{"formula": "rutile-type rhodium dioxide", "xc": "GGA-PBEsol", "heat of formation [eV atom⁻¹]": -0.9, "lab value": "formation enthalpy = -244.9 kJ/mol, or -0.8462 eV/atom (powder, 298.15 K, solid-state EMF cell)"}
{"formula": "Zr2B2N", "sg": "P-6m2, no. 187", "xc": "r²SCAN", "calculated energy band gap [eV]": 0.0}
{"formula": "VWRu4CuGe", "sg": "P4/mmm", "xc": "r²SCAN", "bulk elastic modulus [GPa]": 275}
{"formula": "Si2CN4", "sg": "Cc, no. 9", "xc": "HSE", "calculated smallest direct gap [eV]": 6.03}
{"formula": "PdO2 (palladium dioxide)", "sg": "Pa-3, no. 205", "case": "(210)-oriented surface", "xc": "r2SCAN+rVV10", "surface energy γ [J m-2]": 1.9}
{"formula": "BiTe", "sg": "P-3m1", "xc": "r2SCAN+rVV10", "spectral width of the hyperbolic region [eV]": 0.00, "chroma C*": 4, "perceptual lightness L*": 87, "red–green coordinate a*": -1, "yellowness (b*)": -4, "planar-surface αs [%]": 37}
{"formula": "RhPt3NaCs2Te6", "sg": "R-3m, no. 166", "xc": "r2SCAN+rVV10", "bulk elastic modulus [GPa]": 35}
{"formula": "alpha-tin(II) sulfide", "case": "temperature: 300", "xc": "r2SCAN+rVV10", "max. principal κL (300 K, BTE, r2SCAN) [W/m·K]": 4.20, "isotopically pure average lattice thermal conductivity at room temperature (r2SCAN, BTE) [W/m·K]": 2.52, "four-phonon scattering rate of heat-carrying phonons normalized to their total rate at room temperature (Boltzmann equation, r2SCAN functional) [%]": 10.2, "Λ50 at room temperature (phonon BTE, r2SCAN) [nm]": 12.7, "aa component of the lattice thermal conductivity tensor at room temperature (BTE with r2SCAN force constants) [W/m·K]": 1.43, "κph(300 K) parallel to b from the Peierls–Boltzmann equation at the r²SCAN level [W/m·K]": 4.20, "lab value": "thermal conductivity = 1.918 W/(m K) (polycrystal, 99% dense, 323 K, total conductivity from thermal diffusivity)"}
{"formula": "FeMn5As2Se2", "sg": "P4mm, no. 99", "xc": "r²SCAN", "remark": "the magnetic order is undecided", "magnetization M [μB/atom]": 0.1}
{"formula": "SnSc2Ba2S6", "sg": "P-1, no. 2", "xc": "r²SCAN", "magnetization M [μB/atom]": 0.0}
{"formula": "2H-tungsten telluride", "case": "temperature: 300", "xc": "r2SCAN+rVV10", "κL along c at room temperature (r2SCAN-BTE) [W/m·K]": 2.33}
{"formula": "ScSbO4", "sg": "I41md", "case": "temperature: 300", "xc": "Boltzmann equation in PET-MAD, on a structure that the potential relaxed and DFT didn't", "average κL at room temperature (MLIP, BTE) [W/m·K]": 19.70, "largest eigenvalue of the κl tensor at room temperature (MLIP + BTE) [W/m·K]": 24.22, "LTC in the most thermally resistive direction at room temperature from the phonon Boltzmann equation with MLIP force constants [W/m·K]": 17.44, "κph anisotropy ratio (max/min, 300 K, MLFF + BTE)": 1.39, "κL,avg (300 K, isotopically pure, BTE, MLIP) [W/m·K]": 19.78, "phonon ⟨Γ/ω⟩ at room temperature (MLIP, BTE) [%]": 1.07}
{"formula": "Cu2CaO3", "sg": "Pmmn, no. 59", "xc": "r2SCAN+U+rVV10", "V/N [Å³/atom]": 12}
{"formula": "NaVO3 (sodium trioxovanadate(V))", "sg": "Amm2, no. 38", "xc": "r2SCAN+U", "magnetization M [μB/atom]": 0.0}
{"formula": "TaTi2MgLiC2O3", "sg": "P3m1, no. 156", "xc": "r²SCAN", "magnetization M [μB/atom]": 0.0}
{"formula": "Y2Te3 (yttrium sesquitelluride)", "sg": "Immm, no. 71", "case": "temperature: 300, bands: hse06, carriers: electrons, doping: 19", "xc": "perturbation theory (r2SCAN)", "ion-clamped dielectric constant passed to AMSET": 8.4}
{"formula": "BaPt3O4", "sg": "Pm-3n", "xc": "r²SCAN", "bulk elastic modulus [GPa]": 184}
{"formula": "CrTiHfC3", "sg": "P-6m2, no. 187", "xc": "r²SCAN", "ρ [g/cm³]": 8.48, "cohesive energy of the solid [eV atom⁻¹]": 6.82, "electronic DOS g(EF) [per eV per atom]": 0.221}
{"formula": "AgCl2 (silver dichloride)", "sg": "I41/amd, no. 141", "case": "(112)-oriented surface", "xc": "r2SCAN+rVV10", "work function [eV]": 7.0}
{"formula": "NaCl-type tin monophosphide", "xc": "r²SCAN", "√⟨v_F²⟩ [10⁵ m/s]": 14.66, "ħω_p,a [eV]": 8.88, "unscreened plasma frequency along b [eV]": 8.88, "ωp (E ∥ c) [eV]": 8.88}
{"formula": "pyrochlore Sc2Si2O7", "sg": "Fd-3m", "xc": "r2SCAN0", "heat of formation [eV atom⁻¹]": -3.5}
{"formula": "AuCuCs2O2", "sg": "P42/mnm, no. 136", "case": "temperature: 300", "xc": "r2SCAN+U", "r²SCAN+U Boltzmann transport lattice thermal conductivity κ_lat along [001] at room temperature [W/m·K]": 1.19}
{"formula": "TaBS", "sg": "P-3m1, no. 164", "xc": "r²SCAN", "magnetization M [μB/atom]": 0.0}
{"formula": "BSb3N", "sg": "P321, no. 150", "case": "wavelength: 633, thickness: 10", "xc": "GGA-PBEsol", "polarised reflectance contrast ΔR at 633 nm [points]": 5, "mean absorption cross section per unit volume of a small sphere in water at wavelengths from 400 to 700 nm [μm² per μm³]": 12.2, "mean absorption cross section per unit volume of a small sphere in water at wavelengths from 700 to 1350 nm [μm² per μm³]": 1.4, "average interband ε2 from 800 to 2500 nm": 108.3}
{"formula": "K8TaMo7O24", "sg": "Pm-3m", "xc": "r2SCAN, for the best-conducting or the mean polarisation", "ħω_p of the lowest plasmon (most conductive polarisation or polarisation average) [eV]": 2.04}
{"formula": "CdSnS", "sg": "Pmn21", "xc": "r2SCAN+rVV10", "V/N [Å³/atom]": 28}
{"formula": "1T-tantalum(IV) sulfide", "sg": "P-3m1, no. 164", "xc": "r2SCAN, for the best-conducting or the mean polarisation", "photon energy at which the imaginary part of the interband dielectric function reaches 1 (highest-conductivity polarization or polarization average) [eV]": 0.60}
{"formula": "Ti4BiBa2TlO12", "sg": "Amm2, no. 38", "xc": "r²SCAN", "ρ [g/cm³]": 6.55, "energy above the convex hull of competing phases [meV/atom]": 27, "cohesive energy of the solid [eV atom⁻¹]": 5.98}
{"formula": "MnScN2", "sg": "C2/m", "xc": "r²SCAN", "ρ [g/cm³]": 5.13, "energy above the convex hull of competing phases [meV/atom]": 82, "cohesive energy of the solid [eV atom⁻¹]": 5.51}
{"formula": "CdCu2SiTeSe3", "sg": "Cm, no. 8", "xc": "r2SCAN+rVV10 with independent particles and HSE06's gap, at long wavelengths", "IPA birefringence Δn(0) in the static limit": 0.088, "independent-particle refractive index in the long-wavelength limit": 2.85}
{"formula": "Re2W3Al4O21", "sg": "Pc, no. 7", "xc": "r²SCAN", "heat of formation [eV atom⁻¹]": -2.4}
{"formula": "InNb2Ti2", "sg": "P4/nmm, no. 129", "xc": "r²SCAN", "V/N [Å³/atom]": 18}